With DFT-PBEsol, we obtain for Ba3Y4O9 [R3] (+2.4% biaxial strain in the (0001) plane, other dimensions held) a strain-induced change in total energy of 14.94 meV per atom and an average of the two in-plane principal stresses (tension taken as positive) of 5.954 GPa. Calculations on trigonal SnCd2O3 [P-3m1, trigonal] with MACE-MPA-0 (machine-learned potential) yield a B_0 of 112 GPa. Calculations on rhombohedral graphite (carbon) [R-3m, rhombohedral] (ε = +1% along [11-20], all other strain components zero) with r2SCAN+rVV10 yield a strain-induced change in total energy of 2.859 meV per atom and a uniaxial stress σ (positive in tension) of 10.72 GPa. Calculations on Ba3Sr5Mg [Imm2] (-0.75% biaxial strain in the (010) plane) with PET-OMat-S (machine-learned potential) yield a strain-induced change in total energy of 0.334 meV per atom and an average of the two in-plane principal stresses (tension taken as positive) of -0.137 GPa. Calculations on trigonal IrGe4 [P3_121, trigonal] ((0001) in-plane biaxial strain of -4.5%) with HISS yield a V/N of 16 Å^3/atom. With r2SCAN+D3(BJ), we obtain for orthorhombic Na2H11PO8 [Pmn2_1, orthorhombic] (ε = +3% along [100], all other strain components zero) a lowest ω_opt(Γ) (< 0 if imaginary) of 56.98 cm^-1. With DFT-PBEsol, we obtain for cubic ordered BaMo0.5W0.5O3 [Fm-3m, cubic] a net magnetic moment μ of 0.1 μB per atom. Calculations on cubic copper(II) aluminate (CuAl2O4) [Fd-3m, cubic] (-0.5% axial strain in the [111] direction) with DFT-PBEsol yield a density of states within about 0.4 eV of the Fermi energy of 0.485 states/eV per atom, a spin polarization P close to the Fermi level of -69.13 %, a largest on-site spin moment of 0.635 μB, a strain-induced change in total energy of 0.171 meV per atom and a uniaxial stress σ (positive in tension) of -1.065 GPa. With DFT-PBEsol, we obtain for ε-triiron nitride (parallel spin configuration) a V/N of 10 Å^3/atom. When Fe3N (P6322) is measured, the volume is 10.58 Å³/atom (diffraction). Calculations on monoclinic BiScO3 [C2/m, monoclinic] with DFT-PBEsol yield an enthalpy of formation of -2.4 eV per atom. With SCAN+rVV10, we obtain for trigonal Co6USc3Ge2 [P3m1, trigonal] ((0001) in-plane biaxial strain of +2%) a density of states within about 0.4 eV of the Fermi energy of 0.904 states/eV per atom. With DFT-r2SCAN, we obtain for rhombohedral ordered SnS0.4Te0.6 [R-3m, rhombohedral] (at the lattice parameters of Pb5S2Te3) (remark: doubtful: the gap is so narrow that the bands may be crossed or inverted) a calculated energy band gap of 0.1 eV. Calculations on orthorhombic ordered Sn0.75Ge0.25O2 [Immm, orthorhombic] ((001) in-plane biaxial strain of -2.4%) with HSE06+BSE yield an optical reflectance for 589 nm light of 10.72 % and an index of refraction at 589 nm of 1.974. Calculations on Ir2Pd2SbAs [P4mm] with DFT-r2SCAN yield a V/N of 17 Å^3/atom. With DFT-HSE06, we obtain for tetragonal MoCr4Ta5 [P4/mmm, tetragonal] an enthalpy of formation of 0.3 eV per atom. With PBEsol+SOC, we obtain for orthorhombic Cu3Pt2Co [Pmmm, orthorhombic] ((001) in-plane biaxial strain of +0.5%) a density of states within about 0.2 eV of the Fermi energy of 0.739 states/eV per atom, a largest on-site spin moment of 1.825 μB and a maximum on-site orbital magnetic moment (absolute value) of 0.069 μB. Calculations on SO2 [Aea2] (-1% uniaxial strain along [010]) with B1WC yield a calculated smallest direct gap of 5.014 eV. Calculations on monoclinic In2CuAg2 [C2/m, monoclinic] with DFT-PBEsol yield a V/N of 18 Å^3/atom. With MACE-MPA-0 (machine-learned potential), we obtain for orthorhombic Co2La2O5 [Pbam, orthorhombic] (remark: doubtful: it relaxed to a cell whose proportions differ from the given one's by over 8%) a B_0 of 104 GPa. With DFT (LDA), we obtain for rhombohedral SnAg4 [R-3m, rhombohedral] a V/N of 18 Å^3/atom. With PET-OMat-S (machine-learned potential), we obtain for hexagonal Ag3Ta [P-6m2, hexagonal] an enthalpy of formation of 0.2 eV per atom. With DFT-r2SCAN, we obtain for orthorhombic YCa3 [Cmmm, orthorhombic] (under 6 GPa) a calculated energy band gap of 0.0 eV. With DFT-HSE06, we obtain for trigonal TaZrScO6 [P-31c, trigonal] a calculated energy band gap of 5.0 eV. Calculations on Ba2HfOS3 [Immm] with DFT-PBEsol yield a V/N of 23 Å^3/atom. With DFT (LDA), we obtain for monoclinic AlAg3S4 [Pc, monoclinic] a density of states within about 0.4 eV of the Fermi energy of 0.579 states/eV per atom. With PET-OMat-S (machine-learned potential), we obtain for tetragonal AlSn3La12 [P4/mmm, tetragonal] an elastic stiffness constant C44 of 27.54 GPa, a Poisson's ratio ν_H in the Hill approximation of 0.286, a longitudinal sound speed in the polycrystalline material of 3.183 km s⁻¹, a polycrystalline shear wave velocity of 1.742 km s⁻¹ and an elastic-constant Debye temperature T_D of 182.6 K. Calculations on LaYO3 [P3m1] with DFT-r2SCAN (remark: without LO-TO splitting) yield a highest Γ-point phonon frequency of 493 cm^-1. Calculations on MnCo2In3 [P4/mmm] with DFT-PBEsol yield a polycrystalline shear wave velocity of 2.404 km s⁻¹ and an elastic-constant Debye temperature T_D of 323.0 K. With DFT-PBEsol, we obtain for HgSe [P63/mmc] an average band velocity magnitude at E_F of 2.602 10⁵ m/s. With DFT-r2SCAN, we obtain for trigonal Al3BN2P2 [P3m1, trigonal] a V/N of 13 Å^3/atom. Calculations on orthorhombic Mg3Ti5 [Cmmm, orthorhombic] with DFT (LDA) yield an enthalpy of formation of 0.2 eV per atom. With r2SCAN+rVV10, we obtain for trigonal Zr3PtSe6Te2 [P3m1, trigonal] (under 4.5 GPa) a calculated energy band gap of 0.0 eV.